{"formula": "ferric niobate", "sg": "No. 22", "xc": "r2SCAN+rVV10", "largest spin moment on one atom [μB]": 3.987}
{"formula": "Fe8Co7Ni", "sg": "P4/mmm", "case": "at 9 GPa", "xc": "DFT-PBE", "largest spin moment on one atom [μB]": 2.762}
{"formula": "wolframite nickel tungsten oxide", "case": "ferromagnetic order", "observed": "NiWO4 (P2/c): ordered moment = 2.25 μB (for Ni, by neutron diffraction, on a single crystal)", "xc": "vdW-DF", "largest spin moment on one atom [μB]": 1.581}
{"formula": "BaFe2O4", "sg": "Cm", "observed": "BaFe2O4 (gamma, stuffed tridymite, orthorhombic Cmc2_1, Cmc21): ordered moment = 3.74 μB (for Fe, 300 K, neutron powder diffraction)", "xc": "PBE+U", "largest spin moment on one atom [μB]": 4.140}
{"formula": "O3-type NaCrS2", "sg": "R-3m", "observed": "ordered moment = 3 μB (O3-type layered, rhombohedral, for Cr, quoted experimental value)", "xc": "DFT (LDA)", "largest spin moment on one atom [μB]": 3.064}
{"formula": "hexagonal close-packed thulium", "case": "+1.5% (0001) biaxial strain", "observed": "unstrained Tm (hexagonal, P63/mmc): ordered moment = 7 μB (for Tm, neutron diffraction)", "xc": "DFT-PBE", "largest spin moment on one atom [μB]": 1.212}
{"formula": "MnP-type iron(III) phosphide", "case": "+1.12% shear, axes [010] and [001]", "observed": "unstrained FeP (MnP-type orthorhombic, helimagnetic, Pnma): ordered moment = 0.37 μB (for Fe, neutron diffraction)", "xc": "DFT-PBE", "largest spin moment on one atom [μB]": 0.714}
{"formula": "Mn2V3O8", "sg": "No. 186", "xc": "DFT (r2SCAN)", "largest spin moment on one atom [μB]": 4.400}
{"formula": "MnI2", "case": "sheet", "xc": "hybrid DFT (HSE06)", "remark": "not the ground state", "largest spin moment on one atom [μB]": 4.528}
{"formula": "MgMn5S3Se3", "sg": "No. 156", "xc": "DFT-PBE", "largest spin moment on one atom [μB]": 4.226}
{"formula": "cobaltous sulfate", "sg": "No. 63", "case": "pressurized to 4.5 GPa", "observed": "CoSO4 (α, Cmcm) at ambient pressure: ordered moment = 3.3 μB (for Co, 4.2 K)", "xc": "PBEsol+U", "largest spin moment on one atom [μB]": 2.742}
{"formula": "Ca2YMn3O7", "sg": "No. 47", "xc": "DFT (r2SCAN)", "largest spin moment on one atom [μB]": 4.050}
{"formula": "MnGeS2", "sg": "No. 12", "case": "-1% (001) biaxial strain", "xc": "LDA (VWN)+U", "largest spin moment on one atom [μB]": 4.446}
{"formula": "CsVBr3", "sg": "No. 194", "observed": "ordered moment = 1.87 μB (for V, at a low temperature, by neutron scattering)", "xc": "HSE06+D3(BJ)", "remark": "not the ground state", "largest spin moment on one atom [μB]": 2.553}
{"formula": "Sr5Cr2BiO10", "sg": "I4/mmm", "xc": "DFT (r2SCAN)", "largest spin moment on one atom [μB]": 2.340}
{"formula": "MgCoTi2O6", "sg": "No. 146", "case": "uniaxial strain ε = +2.4% along [1-100]", "xc": "DFT-PBE", "largest spin moment on one atom [μB]": 2.489, "energy relative to the unstrained cell [meV/atom]": 3.657, "uniaxial stress, positive in tension [GPa]": 4.919}